Computed values

trigonal Ca3SSe2 (P-3m1)
functional: r²SCANh
calculated energy band gap: 3.1 eV

monoclinic WO3 (P2_1/c), sheared by +1.2% between the [001] and [010] axes
functional: HSE
calculated Eg^dir: 3.017 eV
expt.: unstrained WO3 (monoclinic, P21/c): band gap = 2.8 eV

tetragonal MgGa2SiN4 (I-42m)
functional: r²SCAN+D3(BJ)
calculated Eg^dir: 3.619 eV

orthorhombic ZnV2O6 (Amm2), 4 GPa
functional: LDA
volume: 14 Å3/atom
expt.: ZnV2O6 (C2) at ambient pressure: volume = 11.07 Å³/atom (diffraction)

cubic Sr2AgAl (Fm-3m)
functional: r²SCAN
electronic DOS in a window of about ±0.2 eV centered on the Fermi energy: 0.790 states/eV per atom
average vF: 4.728 10⁵ m/s
ħω_p (directional average): 4.216 eV
direction-averaged resistivity scaling figure of merit (ρ0λ): 15.41 10⁻¹⁶ Ω m²

hexagonal GaN, sheared by +6.75% between the [1-100] and [11-20] axes
functional: GFN1-xTB (tight binding)
E_strain: 10.16 meV/atom
shear stress component: 3.701 GPa

monoclinic GaBrI2 (Cm)
functional: PET-OMAD-S+D3(BJ) (machine-learned potential)
bulk modulus B: 14 GPa

monoclinic SiTeS4 (P2/m)
functional: r²SCAN+D3(BJ)
hole effective mass mh* harmonically averaged over directions: 0.316 m₀

rhombohedral Hf2RhAl3 (R-3m)
functional: OFR2
volume: 16 Å3/atom

NbW3 (P4/mmm)
functional: LDA
volume: 16 Å3/atom

ZrPb2S5Se (P3m1)
functional: HSE06+D3(BJ)
volume: 23 Å3/atom

VNb2 (I4/mmm)
functional: GGA-PBEsol
volume: 16 Å3/atom